Calculated properties

When Mo$_{2}$Ag$_{2}$Cu in I4mm is calculated with vdW-DF-cx, the volume is 15.1 Å³ per atom.
We ran HSE on NaSe in P63/mmc and found that its volume is 25.7 Å³ per atom.
When TiPd$_{2}$Zn in I4/mmm is calculated with HSE, the volume is 14.6 Å³ per atom.
When Rb$_{2}$InBr$_{5}$ in P4/mmm is calculated with SOGGA11, the volume is 48.8 Å³ per atom.
When In$_{2}$ZnSnN$_{4}$ in Pm is calculated with r²SCAN, the volume is 14.6 Å³ per atom.
We ran r²SCAN on Rb$_{2}$SnBrI$_{3}$ in Immm and found that its volume is 47.3 Å³ per atom.
When Mo$_{2}$CSi in Imm2 is calculated with DFT-LDA, the volume is 11.6 Å³ per atom.
When ordered InP$_{0.25}$As$_{0.75}$ in Pm is calculated with PBEsol+D3, the volume is 27.5 Å³ per atom.
We ran r²SCAN on Na2ThAs2 in P-3m1 and found that its volume is 26.4 Å³ per atom.
When Sn2O3 in P21/c (-1.5% biaxial strain in the (001) plane) is calculated with PET-OMAD-S (machine-learned potential), the volume is 13.6 Å³ per atom.
We ran r²SCAN+SOC on ordered Si$_{0.5}$Ge$_{0.125}$Sn$_{0.375}$ in Pmm2 (+1.6% equibiaxial strain in (010)) and found that its volume is 26.1 Å³ per atom.
We ran rigid-ion Morse (force field) on ordered Ba$_{0.875}$Sr$_{0.125}$O in P-6m2 and found that its volume is 20.4 Å³ per atom.
We ran MACE-MPA-0 (machine-learned potential) on RhRu in Pm-3m and found that its volume is 14.6 Å³ per atom.
When InSiCN in P3m1 is calculated with PET-OMat-S (machine-learned potential), the volume is 12.9 Å³ per atom.
We ran MACE-MPA-0 (machine-learned potential) on Ba2SmZrO6 in C2/m and found that its volume is 16.8 Å³ per atom.
When Nb$_{5}$VMo$_{2}$ in C2 is calculated with HSE, the volume is 16.6 Å³ per atom.
When Mg$_{2}$OS in Cm is calculated with r²SCAN, the volume is 16.1 Å³ per atom.
When Sr$_{2}$FeO$_{2}$Cl$_{2}$ in I4/mmm is calculated with r²SCAN, the volume is 17.9 Å³ per atom.
We ran GGA-PBEsol on RbInS2 in I-4m2 and found that its volume is 26.8 Å³ per atom. In the lab, RbInS2 (C2/c) shows a volume of 29.33 Å³/atom (diffraction).
We ran HSE on Mg$_{2}$CdZn$_{3}$S$_{6}$ in P3m1 and found that its volume is 17.4 Å³ per atom.
When Cd$_{3}$S$_{2}$Se in Cmc2$_{1}$ is calculated with Stillinger-Weber (force field), the volume is 25.7 Å³ per atom.
We ran HSE on ilmenite-type NiTiO$_{3}$ (uniaxial strain ε = +4.5% along [1-100]) (remark: not the ground state) and found that its volume is 10.2 Å³ per atom. In the lab, unstrained NiTiO3 (R-3) shows a volume of 10.11 Å³/atom (diffraction).
When TaZrV$_{2}$N$_{4}$ in Pmm2 is calculated with MACE-MPA-0 (machine-learned potential), the volume is 10.3 Å³ per atom.
When GdGa$_{3}$O$_{6}$ in R3 (uniaxial strain ε = +2.4% along [0001]) is calculated with GGA-PBEsol, the volume is 10.9 Å³ per atom.
We ran OFR2 on TiTaZn$_{4}$ in P4/mmm and found that its volume is 14.7 Å³ per atom.
When ordered Hf$_{0.5}$Zr$_{0.5}$Au in Pmmm is calculated with r²SCAN, the volume is 19.3 Å³ per atom.
When TlGaCl2F4 in C2/m is calculated with r²SCAN, the volume is 16.5 Å³ per atom.
We ran HSE on Cs$_{2}$TlInTe$_{2}$ in Pm and found that its volume is 46.7 Å³ per atom.
We ran revTPSS on Sn7Pb in P-43m and found that its volume is 36.1 Å³ per atom.
When Be$_{3}$Cd$_{5}$S$_{8}$ in R3m is calculated with r²SCAN, the volume is 21.0 Å³ per atom.
When VNO$_{2}$F$_{6}$ in Cmmm (at p = 1 GPa) is calculated with rVV10, the volume is 12.0 Å³ per atom.
When BaIn$_{2}$Ga$_{2}$ in I4/mmm is calculated with PET-MAD-S 1.6 (machine-learned potential), the volume is 25.8 Å³ per atom.